First-principles data

Cu1 Rb5 Se3 [P31m, No. 157] by r2SCAN → a 9.022 Å, c-axis lattice parameter 5.106 Å
Ag4ClI3 [P3m1] by PBE+D3(BJ) → a 4.401 Å, c-axis lattice parameter 13.99 Å
Ag1 Al2 Co1 [P4/mmm, No. 123], zinc at the aluminum position, sublattice concentration 1/16 by r2SCAN → a 2.877 Å, c-axis lattice parameter 6.653 Å, avg. dopant–NN distance (4 neighbors) 2.508 Å, change in cell volume per atom -0.173 %
Bi1 Sb1 Se1 Te2 [P1, No. 1] by PBE+D3(BJ) → a 4.246 Å, b-axis length 7.355 Å, c-axis lattice parameter 10.22 Å
Al8Se5S3 [P3m1] by PBE+D3(BJ) → a 3.662 Å, c-axis lattice parameter 32.06 Å
S3 Se4 Te1 W4 [P3m1, No. 156], bismuth at the selenium position (site 3 of 4), sublattice concentration 1/12 by r2SCAN+D3(BJ) → a 3.274 Å, c-axis lattice parameter 26.30 Å, avg. dopant–NN distance (3 neighbors) 2.875 Å, change in cell volume per atom 1.376 %
Ge2 Zr1 [Cmcm, No. 63] by PBEsol → a 3.791 Å, b-axis length 14.90 Å, c-axis lattice parameter 3.768 Å, density 7.380 g/cm3, mean NN distance 2.673 Å, shortest nearest-neighbor distance 2.590 Å; vs measured: a = 3.789, b = 14.975, c = 3.761 Å (diffraction, on the paper's own axes)
Hf2 Mo2 Se5 Te3 [P3m1, No. 156], iodine at the selenium position (site 1 of 5), I doping level: 6.67% by rev-vdW-DF2 → a 3.549 Å, c-axis lattice parameter 26.94 Å, avg. dopant–NN distance (3 neighbors) 2.792 Å, change in cell volume per atom 1.274 %
C1 Si1 [R-3m, No. 166], gallium at the silicon position, Ga doping level: 12.5% by PBE → a 3.106 Å, c-axis lattice parameter 16.22 Å, avg. dopant–NN distance (3 neighbors) 2.026 Å, change in cell volume per atom 1.778 %
C1 N2 Zr3 [P-3m1, No. 164] by PBE → a 3.280 Å, c-axis lattice parameter 8.020 Å
Ta1 Ti1 [Pm-3m, No. 221] by PBE → a 3.271 Å, density 10.86 g/cm3, mean NN distance 2.833 Å, shortest nearest-neighbor distance 2.833 Å
Mo1 Se2 [P2_1/m, No. 11] by r2SCAN+D3(BJ) → a 5.926 Å, b-axis length 3.293 Å, c-axis lattice parameter 12.90 Å, density 6.720 g/cm3, mean NN distance 2.534 Å, β angle of the conventional unit cell 94.37 deg; vs measured: Mo1 Se2 (2H, P63/mmc): density 6.9 g/cm³
AlN [F-43m] by PBE → a 4.401 Å, density 3.194 g/cm3, mean NN distance 1.906 Å, average distance d_avg from Al to the 4 nearest atoms 1.906 Å; vs measured: a = 4.38 Å (zincblende); AlN (hexagonal, P63mc): density 3.26 g/cm³ (theoretical)
Fe1 Ni1 [P4mm, No. 99], aluminum at the iron position (site 1 of 4), Al doping level: 25% by PBE → a 2.564 Å, c-axis lattice parameter 14.01 Å, avg. dopant–NN distance (12 neighbors) 2.544 Å, change in cell volume per atom 1.803 %
Al1 Sb1 Se3 [P3m1, No. 156], titanium at the antimony position, Ti doping level: 25% by PBE+D3(BJ) → a 3.915 Å, c-axis lattice parameter 9.530 Å, avg. dopant–NN distance (6 neighbors) 2.604 Å, change in cell volume per atom -2.961 %
Al3 In3 P2 Sb4 [P3m1, No. 156], nitrogen at the phosphorus position (next to 4 In), sublattice concentration 1/6 by PBE → a 4.337 Å, c-axis lattice parameter 21.45 Å, avg. dopant–NN distance (4 neighbors) 2.298 Å, change in cell volume per atom -2.489 %
Cu2 La1 Si2 [I4/mmm, No. 139], cobalt at the copper position, sublattice concentration 1/10 by PBE → a 4.162 Å, c-axis lattice parameter 9.884 Å, avg. dopant–NN distance (4 neighbors) 2.334 Å, change in cell volume per atom -0.628 %
Pt by PBE → a 3.967 Å, density 20.75 g/cm3, mean NN distance 2.805 Å, average distance d_avg from Pt to the 12 nearest atoms 2.805 Å; vs measured: a = 3.92 Å (cubic), density 21450 kg/m³ (cubic, 293 K)
sodalite-type Ca4Al6O13 by PBEsol → a 8.793 Å, density 2.590 g/cm3, mean NN distance 1.872 Å, average distance d_avg from Ca to the 4 nearest atoms 2.265 Å; vs measured: a = 8.86 Å (X-ray diffraction), density 2.5 g/cm³ (sodalite type, single crystal, directly measured density)
NiCuAl2 [P4/mmm], Ga substituting for Al, 12.5% Ga by PBE → a 2.919 Å, c-axis lattice parameter 5.970 Å, avg. dopant–NN distance (14 neighbors) 2.725 Å, change in cell volume per atom 0.292 %
C2 Sc1 V1 [R-3m, No. 166], titanium at the scandium position, Ti doping level: 14.3% by PBE → a 3.063 Å, c-axis lattice parameter 15.32 Å, avg. dopant–NN distance (6 neighbors) 2.201 Å, change in cell volume per atom -1.391 %
O3 Si1 Zn1 [C2/m, No. 12] by PBE → a 11.04 Å, b-axis length 2.805 Å, c-axis lattice parameter 7.629 Å, density 4.407 g/cm3, mean NN distance 1.806 Å, β angle of the conventional unit cell 115.5 deg; vs measured: O3 Si1 Zn1 (amorphous): density 3.86 g/cm³ (glass)
GeBi4Te7 [P-3m1] by rVV10 → a 4.459 Å, c-axis lattice parameter 24.24 Å; vs measured: a = 4.36 Å (GeSb4Te7 type, trigonal)
Se3 Zr1, 2D sheet by PBEsol → a 3.723 Å, b-axis length 5.355 Å, mean NN distance 2.549 Å, thickness t measured between outermost atomic centres 6.154 Å, average distance d_avg from Zr to the 8 nearest atoms 2.756 Å